DFT results

We ran HSE06 on MgBeCd2Te4 (P3m1) and found that its calculated smallest valence-to-conduction band gap at the same k-point is 2.071 eV and its harmonic mean of the directional hole effective masses is 0.362 m₀.
When LaAu2ZnGe (P4/nmm) is calculated with mBEEF (remark: doubtful: it includes the strain energy of another functional's geometry), the enthalpy of formation is -0.75 eV per atom.
We ran r2SCAN+rVV10 on WPt2Co (Cmcm) and found that its DOS near EF (about ±0.2 eV) is 0.824 states/eV per atom, its spin polarisation in the vicinity of the Fermi level is -10.69 % and its maximum spin magnetic moment on a single atom is 1.824 μB.
We ran HSE06 on Ti2MnRh2CoAl2 (P-4m2) and found that its enthalpy of formation is -0.70 eV per atom.
We ran PET-MAD-S 1.6 (machine-learned potential) on BaSr3Pd (I4mm) and found that its enthalpy of formation is -0.27 eV per atom.
We ran PET-MAD-S 1.6+D3(BJ) (machine-learned potential) on Bi3SbSe2Te4 (Pm) and found that its volume per atom is 32.2 Å3/atom.
We ran r2SCAN+D3(BJ) on Hf2VS4Te2 (Cm) and found that its DOS near EF (about ±0.2 eV) is 0.348 states/eV per atom, its spin polarisation in the vicinity of the Fermi level is 65.11 % and its maximum spin magnetic moment on a single atom is 1.554 μB.
When Na2MgH4 (I4/mmm) is calculated with PET-OMat-S (machine-learned potential), the volume per atom is 12.5 Å3/atom.
We ran r2SCAN on MgCu2-type ScNi2 (uniaxial strain ∥ [001]: +1%) and found that its volume per atom is 13.4 Å3/atom. Experiment gives unstrained ScNi2 (Fd-3m) a volume of 13.72 Å³/atom (diffraction).
When Ti4Mo3 (Cm) ((010) plane strained biaxially by +1%) is calculated with PBEsol+DMFT, the largest paramagnetic-state d-shell local moment at long times is 0.175 μB, the maximum instantaneous local moment of a d shell is 1.757 μB and the QP mass enhancement is 1.161.
We ran WC on Sn4N5 (C2/m) and found that its DOS near EF (about ±0.2 eV) is 0.191 states/eV per atom.
When In3Ga4Sb3As4 (R3m) is calculated with PET-OMat-S (machine-learned potential), the K0 is 46 GPa.
We ran PBEsol on Li2CaAg2P2 (R-3m) ((10-10) plane strained biaxially by -2.4%) and found that its volume per atom is 16.3 Å3/atom.
When KVSe2O8 (C2/m) is calculated with sX-LDA, the calculated energy gap is 3.91 eV.
When Mo2CrN (P63/mmc) is calculated with PBEsol, the enthalpy of formation is 0.07 eV per atom.
When CsK2AsO4 (I-42m) (uniaxial ε_[110] = +1%, ε⊥ = 0) is calculated with Hartree-Fock, the calculated smallest valence-to-conduction band gap at the same k-point is 13.26 eV.